compound  space group  case  functional  remark  result  experimental value
anti-CdI2-type Ti2O  P-3m1  -  GFN1-xTB (tight binding)  -  V/N 12.6 A^3/atom  -
MoTe6V2  No. 12  ε_[100] = +1.5%, uniaxial  rVV10  -  V/N 26.3 A^3/atom  -
LiAgHgSnS3Te  Cc  -  r2SCAN  -  E_form -0.46 eV atom⁻¹  -
AgSr5  No. 123  under biaxial strain of -2% in the (100) plane  TM  -  D(E) averaged from about 0.2 eV below to about 0.2 eV above E_F 1.097 states/eV per atom  -
Na6Si2O7 (hexasodium disilicate)  No. 13  under biaxial strain of -1% in the (001) plane  HSE06  -  calculated band gap 4.99 eV  -
CoLi2Mn  No. 123  -  r2SCAN  -  total magnetic moment per atom 1.38 μB/atom  -
Ta2P3  C2/m  -  PET-OMat-S (machine-learned potential)  -  E_form -0.58 eV atom⁻¹  -
C5H5Cl3Ti  No. 11  1.5 GPa  PET-OMat-S+D3(BJ) (machine-learned potential)  -  V/N 12.6 A^3/atom  C5H5Cl3Ti (P21/m) at ambient pressure: volume = 14.71 Å³/atom (296 K, diffraction)
CdIn5La  No. 123  -  optB88-vdW  -  E_form -0.22 eV atom⁻¹  -
ordered Mg0.25Hg0.5Zn0.25Te  No. 115  ε_[001] = -0.5%, uniaxial  OFR2  -  calculated band gap 0.50 eV  -
Mn7CuN2  P4/mmm  -  PBEsol  doubtful: the cell isn't fully relaxed  E_form -0.25 eV atom⁻¹  -
FeGeMn  No. 59  under biaxial strain of +0.8% in the (001) plane  SCAN+rVV10  -  total magnetic moment per atom 1.75 μB/atom  -
Pt (platinum)  No. 166  -  PBEsol  -  V/N 15.1 A^3/atom  Pt (Fm-3m): volume = 15.08 Å³/atom (diffraction)
NbPtGe  Pnma  -  PET-MAD-S 1.6 (machine-learned potential)  -  G_H 49.99 GPa; Young's modulus E in the Hill approximation 138.1 GPa; VRH Poisson's ratio 0.381; polycrystalline longitudinal elastic wave velocity v_l 4.566 km s⁻¹; transverse wave speed c_T in a polycrystalline solid 2.004 km s⁻¹; Debye characteristic temperature from elastic data 267.1 K  -
Cu6MoS8Sn  No. 216  6 GPa  PET-OMat-S+D3(BJ) (machine-learned potential)  -  V/N 17.5 A^3/atom  -
BiPd6Sr  No. 65  -  SevenNet-l3i5 (machine-learned potential)  without LO-TO splitting  highest optical phonon frequency at Γ 162 1/cm  -